First-principles data

rhombohedral GaSc2In2N5 in R3m | DFT (PBE) | formation energy per atom: -0.6 eV per atom
Pb3C2Ge in Cm | vdW-DF-cx | electronic DOS in a window of about ±0.4 eV centered on the Fermi energy: 0.287 states/eV per atom
GaAlAsSb in P3m1 | optB88-vdW | mean atomic volume: 27 A^3/atom
Ba2Zr2Pd3O8 in I4/mmm | DFT-LDA (remark: doubtful: it includes the strain energy of another functional's geometry) | formation energy per atom: -2.0 eV per atom
orthorhombic Sc2AlN3 in Immm | DFT (PBEsol) (remark: doubtful) | lowest zone-center optical phonon frequency (negative if imaginary): 125.0 1/cm
Sn3ZnO4 in P-1 | PBE+D3(BJ) | hole eff. mass (directional harmonic avg.): 1.008 m₀ | relative energy vs. the Pmm2 ordering with 35% heteroatomic pairs: -10.56 meV per atom
trigonal AuSbPBr in P3m1, under 0.5 GPa pressure | DFT-LDA | electronic DOS in a window of about ±0.2 eV centered on the Fermi energy: 0.381 states/eV per atom
LaYH6O6 in P-6 | DFT (r2SCAN) | hole eff. mass (directional harmonic avg.): 1.076 m₀
Na2MgC2O6 in R-3, at 2.5 GPa | DFT (r2SCAN) | static dielectric constant ε0: 6
TiNbO4 in P21 | SevenNet-0 (machine-learned potential) | B0: 100 GPa
Al2GaPAs2 in Imm2 | MS2 | calculated minimum direct band gap: 1.947 eV
Sn4C3Ge in Amm2 | PBE+D3 | calculated bandgap: 0.0 eV
hexagonal Fe3TlSe3 in P63/m, FM ordering | optB86b-vdW | electronic DOS in a window of about ±0.4 eV centered on the Fermi energy: 0.604 states/eV per atom | spin polarization around the Fermi energy: 36.38 % | maximum local spin moment: 2.011 μB
β-zinc pyrovanadate | LAK | calculated minimum direct band gap: 2.877 eV
rhombohedral Ge5SiN8 in R-3m, -3.6% strain along [1-100], no Poisson relaxation | DFT (PBEsol) | E(ε) − E(0): 22.33 meV per atom | uniaxial stress (tension positive): -20.73 GPa
Pt5RuGe2Si in Pm | DFT (r2SCAN) | electronic DOS in a window of about ±0.2 eV centered on the Fermi energy: 0.507 states/eV per atom
In3Al3PAs5 in Cm, -1.5% uniaxial strain along [001] | PET-MAD-S 1.6 (machine-learned potential) | mean atomic volume: 25 A^3/atom
tetragonal Ba3Pb2O7 in I4/mmm | DFT (PBEsol) (remark: doubtful) | hole eff. mass (directional harmonic avg.): 2.163 m₀
Hf5S6Se4 in P-3m1, P-3m1 order with 10% unlike pairs | HSE06@PBE | calculated bandgap: 0.9 eV; vs experiment: HfS1.2Se0.8 (alloy, CdI2-type layered hexagonal, P-3m1): band gap 1.66 eV (300 K, optical absorption)
cubic MgLi2 in Fd-3m, biaxial ε∥ = -1%, (001) plane | DFT-LDA | mean atomic volume: 18 A^3/atom
MgTiO3 in Pm-3m, at 8 GPa | PET-OMAD-S (machine-learned potential) | lowest zone-center optical phonon frequency (negative if imaginary): -244.2 1/cm
PtAsF, 2D sheet, +1.5% in-plane uniaxial strain perpendicular to the shortest lattice vector | hybrid DFT (HSE06) | calculated minimum direct band gap: 3.033 eV
orthorhombic Nb2ZrO6 in Immm | DFT (PBE) | longest O bond length in the first coordination shell: 2.558 Å
monoclinic Ti3PtSi4 in Pm, biaxial ε∥ = +1.6%, (001) plane | MACE-MPA-0 (machine-learned potential) | mean atomic volume: 15 A^3/atom